First-principles data

Task: estimate the r2SCAN result for CaSr3B8O16 (P1, #1).
Answer: formation energy -2.92 eV per atom

Task: estimate the r2SCAN result for hexagonal gallium monosulfide.
Answer: density 3.75 g/cm³, energy above competing phases -94 meV/atom and cohesive energy 3.67 eV/atom
In the lab, it shows a density of 3.86 g/cm³ (298 K).

Q: What does PBE give for In5AgSe8 (P-42m, #111)?
A: The calculated least direct gap is 0.36 eV.
Measurements on it find a band gap of 1.1 eV (polycrystal, UV-vis absorption edge).

Task: estimate the r2SCAN result for VZnO2 (R-3m, #166).
Answer: calculated band gap 0.47 eV

Q: What does r2SCAN give for Ni2FeCr (I4/mmm, #139)?
A: The net magnetic moment is 0.00 μB per atom.

Task: estimate the PBE result for diiron silicide (P-3m1, #164).
Answer: formation energy -0.38 eV per atom
As measured, Fe2Si (phase not stated) has a formation enthalpy of -77.9 kJ/mol, or -0.269 eV/atom.

Q: What does r2SCAN+rVV10 give for SnZr2O2Se4 (P-3m1, #164)?
A: The formation energy is -1.89 eV per atom.

Q: What does PBEsol, harmonic give for NbLi4S2Cl3 (P-6m2, #187)?
A: The lowest optical phonon at Γ (negative if imaginary) by PBEsol is 30 cm⁻¹, the highest phonon at Γ without the LO shift by PBEsol is 467 cm⁻¹, the lowest phonon among the waves that double the cell (negative if imaginary) by PBEsol is 14 cm⁻¹, the most imaginary phonon (negative, or 0 if there is none) by PBEsol is 0 cm⁻¹, the top of the phonon spectrum by PBEsol is 467 cm⁻¹ and the mean phonon frequency by PBEsol is 241 cm⁻¹.